compound & space group & system & functional & remark & effective mass of electrons [m₀] & expt. \\
\hline
rubidium hexafluoronickelate(IV) (Rb$_{2}$NiF$_{6}$) & Fm$\bar{3}$m, No. 225 & +3% biaxial strain in the (001) plane & DFT (PBEsol) & doubtful & 3.57 & - \\
ordered Hf$_{0.5}$Zr$_{0.5}$GeO$_{4}$ & I$\bar{4}$, No. 82 & on the lattice of HfZrSi2O8 & PBEsol+U & - & 0.86 & - \\
Sc2GaAlN4 & Pmm2 & - & DFT (PBE) & - & 0.82 & - \\
Na$_{2}$PtO$_{2}$ & Immm, No. 71 & +2.4% biaxial strain in the (001) plane & DFT (PBEsol) & - & 0.91 & - \\
rutile zinc fluoride & - & +1.6% uniaxial strain along [100], other dimensions held & mBJ & - & 0.57 & - \\
SnGeTe2 & - & sheet, +4% biaxial strain in its plane & revPBE & - & 0.13 & - \\
TiSi$_{2}$O$_{6}$ & C2, No. 5 & +1% uniaxial strain along [010] & LAK & doubtful & 7.11 & - \\
R-niobium(V) oxide & - & +2% uniaxial strain along [100], other dimensions held & DFT (PBEsol) & - & 0.58 & unstrained Nb2O5 (phase not stated): electron mass = 3 m_e (density-of-states) \\
ordered WSe$_{0.25}$S$_{1.75}$ & Cm, No. 8 & -2.4% biaxial strain in the (100) plane & DFT (PBE) & doubtful & 0.43 & - \\
SnGeSiO6 & P2 & - & DFT (PBE) & - & 0.49 & - \\
ordered Ba$_{0.5}$Sr$_{0.5}$ZrO$_{3}$ & Amm2, No. 38 & +0.5% biaxial strain in the (001) plane & DFT (PBEsol) & - & 0.51 & - \\
SrCaTiO$_{4}$ & I4mm, No. 107 & - & DFT (PBE) & doubtful & 0.62 & - \\
CuBiPCl & P3m1, No. 156 & - & DFT-LDA & - & 0.27 & - \\
AlB$_{3}$N$_{2}$As$_{2}$ & Cm, No. 8 & - & r2SCAN meta-GGA & - & 0.52 & - \\
defect chalcopyrite CdGa2Se4 & I-4 & - & PBE+D3(BJ) & - & 0.14 & electron mass = 0.14 m_e (single crystal, 13 K, analysis of measured exciton spectra) \\
beta-silicon nitride & - & - & GFN1-xTB (tight binding) & - & 1.25 & Si3N4 (amorphous): electron mass = 0.5 m_e (film, approximate value) \\
InGa$_{2}$P$_{3}$ & I$\bar{4}$m2, No. 119 & +4.5% shear strain between [100] and [001] & GLLB-SC & - & 0.21 & - \\
aluminum oxide (Al$_{2}$O$_{3}$) & R3m, No. 160 & +2.4% uniaxial strain along [0001] & DFT (PBEsol) & - & 0.36 & - \\
selenium (Se) & P3$_{1}$21, No. 152 & +1% uniaxial strain along [11-20] & DFT-LDA & doubtful: the gap is so narrow that the bands may be inverted & 0.06 & - \\
cubic SrTiO3 & Pm-3m & -1.5% biaxial strain in the (111) plane & r2SCAN meta-GGA & - & 0.59 & SrTiO3 (Pm-3m): electron mass = 1.3 m_e (density-of-states, degenerate n-type, Schottky barrier tunnelling) \\
GaAlO$_{3}$ & Cm, No. 8 & - & DFT-LDA & - & 0.31 & - \\
ordered AlP$_{0.25}$As$_{0.25}$Sb$_{0.5}$ & Cm, No. 8 & - & DFT (PBEsol) & - & 0.13 & - \\
GeSi$_{2}$O$_{6}$ & C222, No. 21 & at 3 GPa & DFT (PBEsol) & - & 0.54 & - \\
Ba3Ti2SnO9 & P4/mmm & - & optB88-vdW & - & 0.48 & - \\
ZnSnO$_{2}$ & P4mm, No. 99 & - & PBE+D3(BJ) & doubtful & 0.32 & - \\
ordered LiTa$_{0.5}$Nb$_{0.5}$O$_{3}$ & R3, No. 146 & - & DFT-LDA & doubtful & 1.12 & - \\
cuprite copper(I) oxide & - & - & DFT-LDA & - & 0.90 & electron mass = 1 m_e (cuprite, single crystal, 1.2 K, magneto-absorption up to 32 T with exciton level fit) \\
arsenic selenide (As$_{2}$Se$_{3}$) & C2/m, No. 12 & - & PBE+D3(BJ) & - & 0.21 & As2Se3 (phase not stated): electron mass = 0.36 m_e \\
Hf$_{2}$TiSnO$_{8}$ & Immm, No. 71 & - & DFT (PBEsol) & - & 0.74 & - \\
ordered Ta$_{1.5}$Nb$_{0.5}$O$_{5}$ & Pm, No. 6 & +2.4% biaxial strain in the (001) plane & DFT-LDA & doubtful & 0.71 & - \\
Al3InP4 & P-43m & -0.5% biaxial strain in the (001) plane & DFT (PBEsol) & - & 0.46 & - \\
CaHf2O5 & Cmcm & +1.5% biaxial strain in the (001) plane & DFT-LDA & - & 1.67 & - \\